Simulation summary

Crystal	Space group	Method	Volume [Å³ per atom]	experiment
triclinic SCl<sub>3</sub>	No. 2	r2SCAN+D4	27.2	-
trigonal Lu<sub>3</sub>NiOs<sub>5</sub>	No. 164	PBE	17.2	-
monoclinic PdRhSe<sub>4</sub>	No. 10	r2SCAN	20.2	-
orthorhombic KCN	No. 36	r2SCAN	16.4	-
monoclinic Ho<sub>2</sub>NBr<sub>3</sub>	No. 12	optB86b-vdW	25.0	-
orthorhombic Cs<sub>2</sub>CuO<sub>2</sub>	No. 72	r2SCAN+rVV10	22.0	Cs2CuO2 (I4/mmm): volume = 23.03 Å³/atom (diffraction)
trigonal Na<sub>4</sub>NbS<sub>2</sub>F<sub>3</sub>	No. 156	HSE06+D3	13.9	-
Mn3Ni4Cu2Al3	Immm	PBE	12.4	-
tetragonal Cs<sub>3</sub>YBr<sub>6</sub>	No. 84	r2SCAN+rVV10	37.8	-
monoclinic Lu<sub>2</sub>GeO<sub>5</sub>	No. 15	r2SCAN	13.5	-
K2Na2O(O2)	P-6m2	HSE06	16.3	-
trigonal Si<sub>2</sub>CNF	No. 156	r2SCAN+rVV10	11.0	-